Calculated properties

Zr2Sn2S7Se in P3m1, trigonal / DFT-LDA / calculated largest gap near EF 0.611 eV / calculated highest occupied to lowest unoccupied eigenvalue gap 0.611 eV
Sn2GeSi3N8 in R3m, rhombohedral / DFT-LDA / calculated largest gap near EF 1.507 eV / calculated highest occupied to lowest unoccupied eigenvalue gap 1.507 eV
Cs4Ag2PBi in Amm2, orthorhombic, neutral Bi on the Ag site, 32-atom cell / HSE / calculated largest gap near EF 0.904 eV / calculated highest occupied to lowest unoccupied eigenvalue gap 0.904 eV
GeSi2N4 in P21/m / GGA-PBEsol / calculated largest gap near EF 3.649 eV / calculated highest occupied to lowest unoccupied eigenvalue gap 3.649 eV
Y2Cu2O5 in Pnma, orthorhombic, Li dopant on a Cu site (4-fold site), 1 in 8 / GGA-PBEsol (remark: doubtful) / calculated largest gap near EF 2.155 eV / calculated highest occupied to lowest unoccupied eigenvalue gap 0.000 eV
4H-silicon carbide, Cd dopant on a Si site (site 2 of 2), 1 in 16 / LAK (remark: doubtful: the moment doesn't fit the electron count, so bands are partly filled on this k-mesh) / calculated largest gap near EF 1.618 eV / calculated highest occupied to lowest unoccupied eigenvalue gap 0.000 eV; vs experiment: undoped SiC (4H, P63mc): band gap 3.2 eV (indirect)
silver gallium oxide in Pna21, orthorhombic, Ge dopant on a Ga site, 1 in 8 / HSE / calculated largest gap near EF 1.547 eV / calculated highest occupied to lowest unoccupied eigenvalue gap 0.000 eV; vs experiment: undoped AgGaO2 (Pna21): band gap 2.19 eV (powder)
AgAlS2 in P3m1, Te substituting for S (4-fold site), 12.5% Te / rSCAN / calculated largest gap near EF 1.488 eV / calculated highest occupied to lowest unoccupied eigenvalue gap 1.488 eV; vs experiment: undoped AgAlS2 (chalcopyrite, I-42d): band gap 3.13 eV